intermetallic YZnIn (Imm2, no. 44); PET-MAD-S 1.6 (machine-learned potential); bulk modulus: 64 GPa
RuW3Ni2Cu2Al8 (Fmmm, no. 69); DFT-HSE06; energy of formation: -0.2 eV/atom
Ca3Mg2Cu2P4 (calcium magnesium copper phosphide) (P-3m1, no. 164); DFT-PBEsol; bulk modulus: 70 GPa
ordered Sc0.8In0.2N (I4/m, no. 87); DFT-PBEsol; energy of formation: -1.6 eV/atom
C4H8N3O4P (P1); DFT (LDA) (remark: doubtful); mean electron mass: 5.09 m_e
intermetallic HfRhPdZn (I-4m2, no. 119); DFT-HSE06; density of states within about 0.2 eV of the Fermi level: 0.251 states/eV per atom; mean Fermi velocity: 8.082 10⁵ m/s
Pb2CdZnSe4 (lead cadmium zinc selenide) (Pm, no. 6); DFT-PBEsol; volume: 30 Å³/atom
intermetallic CoSn2 (I4/mcm, no. 140), +0.8% (100) biaxial strain; SevenNet-l3i5 (machine-learned potential); volume: 19 Å³/atom; vs measured: unstrained CoSn2 (I4/mcm): volume = 18.42 Å³/atom (diffraction)
Ba3Ga2O6 (barium gallium oxide) (R-3c, no. 167); DFT-HSE06; density: 5.401 g/cm³; mean distance to the nearest neighbour: 2.008 Å; lattice constant a: 10.29 Å; lattice constant c: 13.03 Å; mean distance from the Ba site to its 10 nearest neighbours: 2.947 Å
C9H4BrN3S2 (P2_1/c, no. 14); r2SCAN+D3(BJ); mean electron mass: 5.06 m_e
intermetallic MnAuNiAl (Pmmm, no. 47); HISS (remark: not the ground state; doubtful: it relaxed to a cell whose proportions differ from the given one's by over 8%); calculated band gap: 0.0 eV
intermetallic Co3Sn2Pd2Ni (P-4m2, no. 115); DFT-PBEsol; net moment: 0.4 μB/atom
ordered YAs0.5Sb0.5 (P3m1, no. 156); MACE-MPA-0 (machine-learned potential); bulk modulus: 65 GPa
intermetallic WMo4Ni (P3m1, no. 156); BEEF-vdW (remark: doubtful: it includes the strain energy of another functional's geometry); energy of formation: 0.4 eV/atom
SrW2S6 (strontium tungsten sulfide) (C2/m, no. 12); HSEsol; calculated band gap: 1.2 eV
La2Ni2SnSiC2 (P4mm, no. 99); DFT-r2SCAN; density: 6.657 g/cm³; mean distance to the nearest neighbour: 2.202 Å; lattice constant a: 3.909 Å; lattice constant c: 9.238 Å; mean distance from the C site to its first shell of neighbours: 2.513 Å
ordered CdSe0.2Te0.8 (I-4m2, no. 119); Stillinger-Weber (force field); shear modulus (Hill average): 21.51 GPa; Young's modulus (Hill average): 55.60 GPa; elastic constant C11: 75.19 GPa; elastic constant C12: 25.02 GPa; elastic constant C13: 33.39 GPa; elastic constant C33: 67.29 GPa
HfZrTi2Ni4Si4 (Cm, no. 8); DFT-r2SCAN; volume: 15 Å³/atom
orthorhombic CdTiO3 (Pnma, no. 62); M06-2X; calculated smallest direct gap: 7.240 eV; vs measured: band gap = 2.8 eV (powder, diffuse reflectance)
HgZn5Se2Te4 (P3m1, no. 156); GW (G0W0 from r2SCAN); calculated band gap: 0.8 eV
Ta2W3N5 (Amm2), at 2.5 GPa; DFT-r2SCAN; lattice constant a: 2.883 Å; lattice constant b: 2.883 Å; lattice constant c: 25.04 Å; density: 15.70 g/cm³; mean distance to the nearest neighbour: 2.196 Å; shortest distance from W to its first shell of neighbours: 2.182 Å
Mg2HgZnS4 (magnesium mercury zinc sulfide) (R3m, no. 160), ordered, space group R3m, 40% unlike pairs; DFT-HSE06; energy relative to the R3m order with 20% unlike pairs: 0.450 meV/atom
intermetallic Zr2Ir2Al3Ga (Cm, no. 8), +3% biaxial strain parallel to (010), zero out-of-plane strain; DFT (LDA); density of states within about 0.2 eV of the Fermi level: 0.477 states/eV per atom
C10H11NTe (P-1), at 1 GPa; r2SCAN+D3(BJ); lattice constant a: 7.173 Å; lattice constant b: 8.304 Å; lattice constant c: 8.825 Å; density: 2.034 g/cm³; mean distance to the nearest neighbour: 1.169 Å; shortest distance from C to its first shell of neighbours: 1.070 Å; vs measured: C10H11NTe (P-1): a = 7.886, b = 8.385, c = 9.336 Å (single crystal, 294 K, single-crystal X-ray diffraction, on the paper's own axes)
intermetallic Ca3Ni8In (R3m, no. 160), under 10 GPa; DFT-PBEsol; volume: 13 Å³/atom
SnF3Br (Pmmn, no. 59); r2SCAN+D3(BJ); energy of formation: -2.1 eV/atom
C2Cl4N3As (Cmcm, no. 63); rVV10 (remark: without LO-TO splitting); top optical phonon: 1447 cm-1
BAlPSb (P-4m2); DFT-PBEsol; volume: 19 Å³/atom
Zr3PtNiAgAl3 (P-6, no. 174); DFT-r2SCAN; lattice constant a: 6.770 Å; lattice constant c: 3.951 Å; density: 7.584 g/cm³; mean distance to the nearest neighbour: 2.621 Å
Hf3InO (hafnium indium oxide) (Cmcm, no. 63); SCAN+rVV10; density of states within about 0.2 eV of the Fermi level: 0.442 states/eV per atom
YbSrTi2O6 (ytterbium strontium titanium oxide) (I-42m, no. 121), under 4 GPa; DFT-PBEsol; lattice constant a: 5.320 Å; lattice constant c: 7.758 Å; density: 6.844 g/cm³; mean distance to the nearest neighbour: 2.032 Å; mean distance from the Yb site to its 12 nearest neighbours: 2.694 Å
Ca2Ge3O8 (C2/m, no. 12); DFT-PBEsol; volume: 12 Å³/atom